Calculated properties

NiO (R-3m) was studied in HSE06, where its largest single-site spin moment (m_max) equals 1.666 Bohr magnetons. Measurements on it find an ordered moment of 2 μB (rhombohedral, for Ni, neutron diffraction). Within PBEsol, YMn6Sn6 (P6/mmm, no. 191) (keeping the ZrMn6Sn6 lattice) is found to have a largest single-site spin moment (m_max) of 2.193 Bohr magnetons. Experimentally, unstrained YMn6Sn6 (P6/mmm) has an ordered moment of 2.15 μB (powder, for Mn, 2 K, neutron diffraction). Within LDA (VWN), CrOCl (P2/c, no. 13) is found to have a largest single-site spin moment (m_max) of 2.498 Bohr magnetons. Within PBEsol, Fe5Ni (P-6m2) (on the lattice of Ru5Ni) is found to have a largest single-site spin moment (m_max) of 2.813 Bohr magnetons. AgNiCrO4 (P21/m, no. 11) was studied in r2SCAN, where its largest single-site spin moment (m_max) equals 1.640 Bohr magnetons. Within PBE, MnO (R-3m, no. 166) ((0001) in-plane biaxial strain of -3%, no out-of-plane cell relaxation) (remark: doubtful: differences from other cells or methods may come from unequal k-meshes, smearings or other settings) is found to have a largest single-site spin moment (m_max) of 3.985 Bohr magnetons. When unstrained MnO (R-3m) is measured, the ordered moment is 4.61 μB (for Mn, 2 K, neutron powder diffraction). Within PBEsol, Cu2SeSO8 (Amm2) is found to have a largest single-site spin moment (m_max) of 0.648 Bohr magnetons. LiCrF4 (I41/amd) was studied in PBE+U, where its largest single-site spin moment (m_max) equals 2.906 Bohr magnetons. Na2Cr3BiO8 (R-3m, no. 166) was studied in r2SCAN, where its largest single-site spin moment (m_max) equals 2.840 Bohr magnetons. Li3Ni3VO8 (R-3m) was studied in PBE+U, where its largest single-site spin moment (m_max) equals 1.570 Bohr magnetons. Within PBE, MoF3 (R-3c, no. 167) is found to have a largest single-site spin moment (m_max) of 2.345 Bohr magnetons. When it is measured, the ordered moment is 3 μB (rhombohedral VF3 type, for Mo, approximate, neutron diffraction). CdNiCl4 (C2/m, no. 12) (uniaxial strain ∥ [010]: +1.2%) was studied in PBE0, where its largest single-site spin moment (m_max) equals 1.706 Bohr magnetons. Mn2OS (P21/m, no. 11) was studied in mBJ, where its largest single-site spin moment (m_max) equals 4.276 Bohr magnetons. Within PBE+U, KFeF4 (Cmcm, no. 63) is found to have a largest single-site spin moment (m_max) of 4.410 Bohr magnetons. Within HSE06, a sheet of MnClI (remark: not the ground state) is found to have a largest single-site spin moment (m_max) of 4.530 Bohr magnetons. TiHf2NbO8 (Cmmm) (+2.4% biaxial strain in the (001) plane) was studied in PBEsol, where its largest single-site spin moment (m_max) equals 0.417 Bohr magnetons, its strain-induced change in total energy equals 14.36 meV atom⁻¹ and its mean in-plane stress σ_∥ (positive = tensile) equals 8.291 GPa.